Calculated properties

- Zn2TiO4 (P4322): r²SCAN, from the elastic constants longitudinal elastic wave velocity of the polycrystalline aggregate 7.07 km s⁻¹, S-wave velocity V$_S$ of the polycrystalline aggregate 3.50 km s⁻¹, elastic Debye temperature 526 K
- CuNbO$_3$ (R3c): r²SCAN+U total magnetic moment per atom 0.00 μB per atom
- cubic HfO2 (Fm-3m): r²SCAN+rVV10 V/N 10.7 Å³/atom [expt.: volume = 11.15 Å³/atom (diffraction)]
- La3P2Te (P-3m1): DFT-r2SCAN mass per unit volume 5.62 g/cm^3, formation energy ΔE$_{cp}$ relative to the most competing phases -13 meV atom⁻¹, cohesive energy 5.38 eV per atom, density of states at the Fermi level 0.27 per eV per atom
- thallium gallium telluride (I4/mcm): PBEsol, Reuss's bound at 300 K Reuss lower bound on the bulk modulus at T = 300 K from GGA-PBEsol 24.5 GPa
- Ca$_2$LaSi$_4$ (Immm): DFT-r2SCAN electrical resistivity of a square nanowire 8 nm wide at 300 K (r2SCAN, with any SOC correction) 37.1 μΩ-cm, Drude momentum relaxation time of electrons at 300 K in r2SCAN, with any spin-orbit coupling correction included 10.5 fs, ρ$_{ph}$(77 K) from Ziman's formula (r2SCAN, with any SOC correction) 5.20 μΩ-cm, r2SCAN plasma frequency 3.41 eV, temperature coefficient of the phonon-limited resistivity at 300 K (r2SCAN, with any spin-orbit correction) 0.379 % per K, resistivity anisotropy ρ$_{max}$/ρ$_{min}$ (r2SCAN, with any spin-orbit correction) 2.59
- Cs$_2$NaMoBr$_6$ (Fm$\bar{3}$m): r²SCAN+U+rVV10 modulus of rigidity 13 GPa, E-modulus 33 GPa
- Cu$_2$NiO$_2$ (C2/c): DFT-r2SCAN mass per unit volume 5.84 g/cm^3, formation energy ΔE$_{cp}$ relative to the most competing phases 157 meV atom⁻¹, cohesive energy 4.24 eV per atom
- Sr$_2$SbH (P4/mmm): r²SCAN+rVV10 formation energy from the elements -0.99 eV per atom
- MgCdSn$_2$P$_4$(001) slab (I$\bar{4}$): r²SCAN+rVV10 (remark: may be polar) surface energy per unit area 1.00 J m⁻²
- TbAlSi$_2$ (P$\bar{3}$m1): DFT-r2SCAN (remark: 4f moments left out) total magnetic moment per atom 0.00 μB per atom
- α-nickel molybdate: r²SCAN+U (remark: without LO-TO splitting) highest Γ-point phonon frequency 986 cm^-1 [expt.: highest zone-centre phonon = 961.7 cm⁻¹ (single crystal, 295 K, Raman spectroscopy)]
- Sc5Ga3 (C2/m), (201) surface: DFT-r2SCAN surface energy per unit area 1.49 J m⁻²
- Er$_3$CSe$_2$ (P$\bar{3}$m1): DFT-r2SCAN mass per unit volume 9.08 g/cm^3, formation energy ΔE$_{cp}$ relative to the most competing phases 22 meV atom⁻¹, density of states at the Fermi level 0.26 per eV per atom
- Tb$_5$GeTe$_4$ (I4/m): r²SCAN+rVV10 V/N 28.5 Å³/atom
- ScHf$_2$Sn (Cmcm): r²SCAN, from the Fermi surface directionally averaged Drude plasma energy 2.90 eV
- SrMg$_{14}$ZnO$_{16}$ (I4/mmm): Boltzmann equation in r²SCAN max-to-min anisotropy ratio of the phonon thermal conductivity at 300 K from r²SCAN BTE calculations 1.02, lowest directional κ$_L$ at 300 K (r2SCAN, phonon BTE) 9.58 W/m-K, r2SCAN BTE mode-averaged phonon linewidth normalized by frequency at 300 K 1.52 %, average lattice thermal conductivity at 300 K from the Boltzmann transport equation with r2SCAN 9.65 W/m-K, mean phonon thermal conductivity κ$_{ph}$ at 300 K and 20 nm grain size calculated with the r2SCAN functional 3.86 W/m-K
- pseudowollastonite-type barium germanate: DFT-r2SCAN total magnetic moment per atom 0.00 μB per atom
- calcite-type vanadium borate: HSE06, on the structure from r²SCAN+U electronic dielectric constant 4.05
- Cu2Zn3(AsO4)4 (P1): r²SCAN+U modulus of rigidity 28 GPa, E-modulus 71 GPa
- HfTa$_5$Mo$_6$ (Immm): r²SCAN+rVV10 mass per unit volume 13.74 g/cm^3, formation energy ΔE$_{cp}$ relative to the most competing phases 34 meV atom⁻¹, cohesive energy 7.19 eV per atom, density of states at the Fermi level 0.82 per eV per atom
- cubic perovskite BaNbO$_3$ (Pm$\bar{3}$m): r²SCAN+rVV10 modulus of rigidity 102 GPa, E-modulus 259 GPa
- Mg$_2$CdSe$_3$ (Cc), temperature: 300, mass of: Cd, mass: 50.0: Boltzmann equation in r²SCAN+rVV10, with Cd's mass set to 50 Tr(κ$_{ph}$)/3 at T = 300 K from the phonon Boltzmann equation at the r2SCAN level, with one atomic species assigned a different mass 9.58 W/m-K, phonon thermal conductivity κ$_{ph}$ in the highest-κ direction at 300 K, from the Boltzmann equation with r2SCAN and a modified mass for one element 10.21 W/m-K, lowest directional κ$_L$ at 300 K (r2SCAN, phonon BTE, mass of one element altered) 9.25 W/m-K, lattice thermal conductivity anisotropy κ$_{max}$/κ$_{min}$ at 300 K with one element's mass changed (BTE, r2SCAN) 1.10, direction-averaged κ$_L$ at 300 K without isotope scattering (r2SCAN phonon BTE, modified atomic mass for one element) 9.85 W/m-K, mean fractional linewidth ⟨Γ/ω⟩ at T = 300 K from the phonon BTE (r2SCAN, one element assigned a different mass) 1.03 %
- Sc$_4$GeN$_3$ (P6$_3$/mmc): DFT-r2SCAN formation energy from the elements -1.83 eV per atom